SevenNet-0+D3(BJ) (machine-learned potential) run on rhombohedral Cs2CdS2O6 in R-3m, no. 166 finished: c44 = 5.68 GPa, polycrystalline Poisson's ratio ν (Hill average) = 0.378, polycrystalline longitudinal elastic wave velocity vl = 2.986 km s⁻¹, polycrystalline shear wave velocity = 1.324 km s⁻¹, Debye temperature derived from elastic moduli = 171.9 K
PET-OMat-S (machine-learned potential) run on Ga7PSb6 in R3m finished: c44 = 25.77 GPa, polycrystalline Poisson's ratio ν (Hill average) = 0.241, empirical Vickers hardness estimate = 4.391 GPa, polycrystalline longitudinal elastic wave velocity vl = 4.061 km s⁻¹, polycrystalline shear wave velocity = 2.372 km s⁻¹, Debye temperature derived from elastic moduli = 255.8 K
DFT (PBE) run on tetragonal Ba2Te3 in I41md, no. 109 finished: c44 = 4.95 GPa, polycrystalline Poisson's ratio ν (Hill average) = 0.333, polycrystalline longitudinal elastic wave velocity vl = 2.581 km s⁻¹, polycrystalline shear wave velocity = 1.292 km s⁻¹, Debye temperature derived from elastic moduli = 126.3 K
PET-MAD-S 1.6+D3(BJ) (machine-learned potential) run on rhombohedral Ru4Ge3Pb in R3, no. 146 finished: c44 = 68.19 GPa
PET-OMat-S (machine-learned potential) run on PtCuAl3 in P3m1 finished: c44 = 58.30 GPa
DFT-LDA run on rocksalt ZnTe in Fm-3m, no. 225 finished: c44 = 21.06 GPa, polycrystalline Poisson's ratio ν (Hill average) = 0.325, polycrystalline longitudinal elastic wave velocity vl = 3.842 km s⁻¹, polycrystalline shear wave velocity = 1.955 km s⁻¹, Debye temperature derived from elastic moduli = 231.6 K [experimental value: ZnTe (F-43m): Poisson's ratio = 0.3 (isotropic average of measured elastic constants), longitudinal speed of sound = 3.8 km/s (298 K), Debye temperature = 225 K (from low-temperature elastic constants, on a single crystal)]
PET-OMAD-S (machine-learned potential) run on hexagonal WPdGe in P-62m, no. 189 finished: c44 = 97.25 GPa, polycrystalline Poisson's ratio ν (Hill average) = 0.345, polycrystalline longitudinal elastic wave velocity vl = 4.960 km s⁻¹, polycrystalline shear wave velocity = 2.411 km s⁻¹, Debye temperature derived from elastic moduli = 328.1 K
PBE+D3 run on tetragonal Ca4BiAs in I4mm, no. 107 finished: c44 = 24.61 GPa, polycrystalline Poisson's ratio ν (Hill average) = 0.190, polycrystalline longitudinal elastic wave velocity vl = 4.194 km s⁻¹, polycrystalline shear wave velocity = 2.596 km s⁻¹, Debye temperature derived from elastic moduli = 274.2 K
PET-OMat-S (machine-learned potential) run on tetragonal Ga2NP in P-4m2, no. 115 finished: c44 = 82.84 GPa
DFT (PBE) run on hexagonal InScSe3 in P63/mmc, no. 194 finished: c44 = 20.86 GPa, polycrystalline Poisson's ratio ν (Hill average) = 0.387
DFT (PBEsol) run on rhombohedral B2NP in R3m, no. 160 finished: c44 = 177.7 GPa
DFT-LDA run on tetragonal ordered InP0.5Sb0.5 in P-4m2, no. 115 (remark: doubtful) finished: c44 = 33.11 GPa, polycrystalline Poisson's ratio ν (Hill average) = 0.309, empirical Vickers hardness estimate = 3.731 GPa, polycrystalline longitudinal elastic wave velocity vl = 4.047 km s⁻¹, polycrystalline shear wave velocity = 2.128 km s⁻¹, Debye temperature derived from elastic moduli = 230.3 K